DFT results

PdNiSi [F-43m] was studied in WC, where its electronic DOS in a window of about ±0.2 eV centered on the Fermi energy equals 0.606 states/eV per atom and its average Fermi velocity equals 6.702 10⁵ m/s. ordered Hf₀.₁₂₅Zr₀.₈₇₅N [#139] (under uniaxial strain of -1% in the [100] direction) was studied in PBE, where its c-axis lattice parameter equals 18.39 angstrom, its crystal density equals 8.046 g/cm3, its average nearest-neighbor distance equals 2.270 angstrom, its shortest Zr–neighbor distance in the first coordination shell equals 2.270 angstrom, its maximum first-shell bond length around zirconium equals 2.326 angstrom and its mean transverse normal strain equals 0.156 %. YInN₂ [#129] (under uniaxial strain of -0.8% in the [110] direction) was studied in PBE, where its mean transverse normal strain equals 0.205 %. Within r²SCAN+rVV10, CdCl2-type NiCl₂ [#166] is found to have a length of lattice vector a of 3.444 angstrom, a c-axis lattice parameter of 17.10 angstrom, a crystal density of 3.675 g/cm3, an average nearest-neighbor distance of 2.387 angstrom, a shortest Ni–neighbor distance in the first coordination shell of 2.387 angstrom and a maximum first-shell bond length around nickel of 2.387 angstrom. As measured, NiCl2 (R-3m) has a = 3.483 Å (CdCl2 type) and a density of 3.55 g/cm³ (hexagonal, 298 K). ordered LiCl₀.₈Br₀.₂ [#139] (16 GPa) was studied in PBE+D3(BJ), where its volume equals 13.0 Å³/atom. SiP2O7 [P63/m] was studied in LDA, where its volume equals 11.2 Å³/atom. Experiment gives SiP2O7 (P21/c) a volume of 11.01 Å³/atom (diffraction). Within LAK, LaTiAl₂O₆ [#155] (7.5 GPa) is found to have a calculated band-gap energy of 0.00 eV. Within vdW-DF-C09, face-centered cubic Ag is found to have a volume of 16.8 Å³/atom. In experiments on Ag (Fm-3m), the volume is 16.87 Å³/atom (diffraction). Within r2SCAN, SiZrO₄ [#115] (3 GPa) is found to have a calculated band-gap energy of 2.83 eV. Measurements on SiZrO4 (I41/amd) at ambient pressure find a band gap of 7.1 eV (estimate from synchrotron-excited luminescence spectra). Bi₄SbO₄I [#12] was studied in LDA, where its electronic DOS in a window of about ±0.2 eV centered on the Fermi energy equals 0.064 states/eV per atom. Within rev-vdW-DF2, 2H-WSSe is found to have a volume of 19.4 Å³/atom. Ge [#194] was studied in optB88-vdW, where its electronic DOS in a window of about ±0.2 eV centered on the Fermi energy equals 0.448 states/eV per atom.